When monoclinic NbSn2Se6 in C2/m is calculated with PBEsol, the electronic DOS in a window of about ±0.2 eV centered on the Fermi energy is 0.262 states/eV per atom.

When monoclinic MoRu2 in C2/m (uniaxially strained by +3% along [100]) is calculated with r2SCAN, the electronic DOS in a window of about ±0.2 eV centered on the Fermi energy is 0.800 states/eV per atom, the E(ε) − E(0) is 15.12 meV/atom and the axial stress under uniaxial loading (tensile positive) is 11.11 GPa.

When tetragonal MgPd5Cd2 in I4/mmm is calculated with r2SCAN+rVV10, the electronic DOS in a window of about ±0.2 eV centered on the Fermi energy is 0.211 states/eV per atom.

When orthorhombic ZrFe5B2 in Immm (spin polarization neglected) is calculated with LDA, the electronic DOS in a window of about ±0.2 eV centered on the Fermi energy is 1.513 states/eV per atom and the total energy with respect to the ferromagnetically initialised solution is 76.21 meV per Fe atom.

When orthorhombic IrCuAl2 in Cmme (uniaxially strained by -0.8% along [010]) is calculated with r2SCAN+D3(BJ), the electronic DOS in a window of about ±0.2 eV centered on the Fermi energy is 0.076 states/eV per atom, the E(ε) − E(0) is 0.843 meV/atom and the axial stress under uniaxial loading (tensile positive) is -2.612 GPa.

When hexagonal ZrPtAl in P-62m is calculated with PBEsol, the electronic DOS in a window of about ±0.2 eV centered on the Fermi energy is 0.443 states/eV per atom.

When orthorhombic MnPt2Al in Cmmm (+3% (010) biaxial strain, out-of-plane dimension fixed) is calculated with WC (remark: not the ground state), the electronic DOS in a window of about ±0.2 eV centered on the Fermi energy is 0.397 states/eV per atom, the mean Fermi velocity ⟨vF⟩ is 5.261 10⁵ m/s, the spin polarisation near the Fermi level is 1.45 % and the highest spin magnetic moment among all atomic sites is 3.847 μ_B.

When cubic BaYPt4 in F-43m is calculated with r2SCAN, the electronic DOS in a window of about ±0.2 eV centered on the Fermi energy is 0.678 states/eV per atom, the Voigt–Reuss–Hill shear modulus is 47.99 GPa, the Hill-averaged Young's modulus is 129.6 GPa, the elastic constant C11 is 197.5 GPa, the elastic constant C12 is 117.0 GPa and the elastic constant C44 is 53.95 GPa.

When Nb2Ni2Zn3 in C2/m is calculated with MS-PBEl, the electronic DOS in a window of about ±0.2 eV centered on the Fermi energy is 0.639 states/eV per atom.

When trigonal Ti3TaTl2C2 in P3m1 (at p = 4.5 GPa) is calculated with HSE06, the electronic DOS in a window of about ±0.2 eV centered on the Fermi energy is 0.246 states/eV per atom.

When ZrHf3N4 in Cmmm is calculated with PBEsol, the electronic DOS in a window of about ±0.2 eV centered on the Fermi energy is 0.296 states/eV per atom.

When tetragonal Ta2Se in P4/nmm (under biaxial strain of -1% in the (001) plane) is calculated with vdW-DF, the electronic DOS in a window of about ±0.2 eV centered on the Fermi energy is 0.644 states/eV per atom.

When Sc4PAsBi2 in P2/m is calculated with r2SCAN, the electronic DOS in a window of about ±0.2 eV centered on the Fermi energy is 0.211 states/eV per atom.

When tetragonal FePt6Cu in P4/mmm is calculated with LDA, the electronic DOS in a window of about ±0.2 eV centered on the Fermi energy is 0.870 states/eV per atom, the spin polarisation near the Fermi level is -11.53 %, the Voigt–Reuss–Hill shear modulus is 101.2 GPa, the Hill-averaged Young's modulus is 270.9 GPa, the elastic constant C11 is 376.9 GPa and the elastic constant C12 is 225.4 GPa.

When Ni5SnP in P4/mmm is calculated with LDA (VWN), the electronic DOS in a window of about ±0.2 eV centered on the Fermi energy is 0.594 states/eV per atom.

We ran r2SCAN on tetragonal Ca2IrNi3P4 in P-4m2 (at p = 16 GPa) and found that its electronic DOS in a window of about ±0.2 eV centered on the Fermi energy is 0.442 states/eV per atom.

When UAsSe in P4/nmm is calculated with r2SCAN, the electronic DOS in a window of about ±0.2 eV centered on the Fermi energy is 0.695 states/eV per atom, the spin polarisation near the Fermi level is 80.93 %, the Voigt–Reuss–Hill shear modulus is 49.50 GPa, the Hill-averaged Young's modulus is 123.5 GPa, the elastic constant C11 is 146.6 GPa and the elastic constant C12 is 65.52 GPa.

When cubic perovskite SrTaO3 in Pm-3m (+1.5% biaxial strain in the (110) plane) is calculated with v2-sregTM, the electronic DOS in a window of about ±0.2 eV centered on the Fermi energy is 0.238 states/eV per atom.

We ran MVS on cubic MnGa4 in Im-3m (under biaxial strain of +2% in the (110) plane) (remark: not the ground state) and found that its electronic DOS in a window of about ±0.2 eV centered on the Fermi energy is 0.382 states/eV per atom, its spin polarisation near the Fermi level is 74.16 % and its highest spin magnetic moment among all atomic sites is 1.255 μ_B. Experimentally, unstrained MnGa4 (cubic PtHg4 type, Im-3m) has an ordered moment of 0.8 μB (for Mn, 1.5 K, neutron powder diffraction).

When tetragonal La2Cr2CSi2 in I4/mmm (at p = 4 GPa) is calculated with PBEsol, the electronic DOS in a window of about ±0.2 eV centered on the Fermi energy is 0.887 states/eV per atom.

We ran r2SCAN on rhombohedral Ga5NP2As2 in R3m (in the Al5NP2As2 lattice) and found that its electronic DOS in a window of about ±0.2 eV centered on the Fermi energy is 0.049 states/eV per atom.

We ran rMS-RPBEl on trigonal TiMn2Se6 in P-3m1 (at p = 4 GPa) and found that its electronic DOS in a window of about ±0.2 eV centered on the Fermi energy is 0.353 states/eV per atom, its spin polarisation near the Fermi level is 24.92 % and its highest spin magnetic moment among all atomic sites is 3.144 μ_B.

When rhombohedral MgHf2Pt4Zn in R-3m (uniaxial strain ∥ [0001]: +2.4%, transverse dimensions constant) is calculated with rev-vdW-DF2, the electronic DOS in a window of about ±0.2 eV centered on the Fermi energy is 0.509 states/eV per atom.

We ran vdW-DF-cx on tetragonal RhPt8 in I4/mmm (uniaxially strained by -1.5% along [001]) and found that its electronic DOS in a window of about ±0.2 eV centered on the Fermi energy is 1.894 states/eV per atom.